First-principles data

1. monoclinic ordered In0.5Ga0.25Al0.25P [Cm, No. 8]: HSEsol calculated direct gap Eg,dir 1.989 eV
2. orthorhombic Sr2PdO3 [Immm, No. 71], +0.75% biaxial strain parallel to (100): DFT-r2SCAN calculated direct gap Eg,dir 0.803 eV
3. cubic ordered Ba0.5Ca0.5TiO3 [Fm-3m, No. 225], constrained to the BaSrTi2O6 lattice: GLLB-SC calculated direct gap Eg,dir 3.831 eV
4. orthorhombic tantalum(V) oxide (Ta2O5) [Cmmm, No. 65]: r2SCAN+rVV10 calculated direct gap Eg,dir 3.209 eV [expt.: Ta2O5 (Amm2): band gap 4.0 eV (powder, diffuse reflectance)]
5. monoclinic aluminum orthoniobate, biaxially strained by -4.5% in the (001) plane, cell otherwise fixed: DFT-PBE calculated direct gap Eg,dir 3.879 eV
6. monoclinic ordered Mg0.5Zn0.5O [Cm, No. 8]: DFT (LDA) calculated direct gap Eg,dir 2.011 eV [expt.: Mg0.5Zn0.5O (alloy, P63mc): band gap 4.5 eV (film)]
7. Sb2SeTe2, sheet, +2.25% biaxial strain in its plane: DFT-r2SCAN (remark: doubtful) calculated direct gap Eg,dir 1.084 eV
8. orthorhombic Ba3ZrTi2O9 [Pmm2, No. 25], under uniaxial strain of +2% in the [001] direction: DFT-HSE06 calculated direct gap Eg,dir 4.144 eV
9. tetragonal SnWO5 [I4mm, No. 107], P = 3 GPa: B3LYP calculated direct gap Eg,dir 4.278 eV
10. In5AlN6 [P-4m2], +2.25% biaxial strain in the (001) plane: DFT-r2SCAN calculated direct gap Eg,dir 0.332 eV
11. tetragonal Ba3HfTi2O9 [P4/mmm, No. 123], +2.25% [100]/[001] shear strain: DFT-HSE06 calculated direct gap Eg,dir 3.209 eV
12. HfSSe [P3m1], -0.5% biaxial strain in the (0001) plane: GW (G₀W₀@LDA) calculated direct gap Eg,dir 2.170 eV
13. trigonal InAl2Sb3 [P3m1, No. 156], P = 1.5 GPa: TPSS calculated direct gap Eg,dir 1.010 eV
14. AlBNP [P-6m2], +3% uniaxial strain along [11-20], other dimensions held: PBE0@PBE calculated direct gap Eg,dir 1.483 eV
15. trigonal MgGe2PbO5 [P3m1, No. 156]: optB88-vdW (remark: doubtful: the gap is so narrow that the bands may be crossed or inverted) calculated direct gap Eg,dir 0.165 eV
16. orthorhombic caesium lead bromide, +2.4% biaxial strain parallel to (001): PBE0 calculated direct gap Eg,dir 4.510 eV
17. GeI2, sheet: DFT-PBEsol calculated direct gap Eg,dir 2.475 eV
18. tetragonal yttrium oxyselenide (Y2O2Se) [I4/mmm, No. 139]: HSE06@PBE calculated direct gap Eg,dir 3.612 eV
19. monoclinic ordered In0.75Ga0.125Al0.125N [Pm, No. 6], biaxially strained by -1.5% in the (001) plane, cell otherwise fixed: DFT-PBE (remark: doubtful: the gap is so narrow that the bands may be crossed or inverted) calculated direct gap Eg,dir 0.074 eV
20. trigonal Zn6S5Se [P3m1, No. 156]: HSE06@PBE calculated direct gap Eg,dir 2.722 eV
21. trigonal Sn4HfGe3 [P3m1, No. 156]: HSE03 calculated direct gap Eg,dir 0.412 eV
22. Si5GeN8 [Pm], +1.5% biaxial strain in the (001) plane, other dimensions held: HSE06@PBE calculated direct gap Eg,dir 5.346 eV
23. Cd2TiSnO6 [R3]: DFT (LDA) calculated direct gap Eg,dir 2.205 eV
24. cubic hafnium dioxide [Fm-3m, No. 225]: DFT-PBE calculated direct gap Eg,dir 3.809 eV [expt.: HfO2 (monoclinic, P21/c): smallest direct gap 5.61 eV (powder, 300 K, diffuse reflectance)]
25. orthorhombic ordered Ba0.5Sr0.5ZrO3 [Imm2, No. 44]: DFT-PBE (remark: doubtful: the cell may not be fully relaxed) calculated direct gap Eg,dir 3.234 eV
26. rhombohedral ordered LiCd0.5Zn0.5F3 [R3, No. 146], -1% biaxial strain parallel to (11-20): HSE06@PBE calculated direct gap Eg,dir 6.303 eV
27. monoclinic ordered Mg0.5Cd0.5SnO3 [Cm, No. 8], under uniaxial strain of -3% in the [100] direction: DFT-PBE calculated direct gap Eg,dir 1.316 eV
28. cubic lead monotelluride (PbTe) [Fm-3m, No. 225], P = 4 GPa: DFT-HSE06 calculated direct gap Eg,dir 0.604 eV [expt.: PbTe (rocksalt, Fm-3m) at ambient pressure: smallest direct gap 0.32 eV (300 K, direct)]
29. trigonal ordered In0.75Ga0.25Se0.5S0.5 [P3m1, No. 156], +3% biaxial strain parallel to (0001): PBE0@PBE calculated direct gap Eg,dir 0.764 eV
30. tetragonal Ba2GaTaO6 [P4/mmm, No. 123], +2.4% biaxial strain parallel to (100): DFT-PBEsol calculated direct gap Eg,dir 1.814 eV
31. Bi2ScAlO6 [P4/mmm]: HSEsol calculated direct gap Eg,dir 2.128 eV
32. monoclinic ordered In0.375Al0.625Sb [Cm, No. 8]: HSE06@PBE calculated direct gap Eg,dir 1.423 eV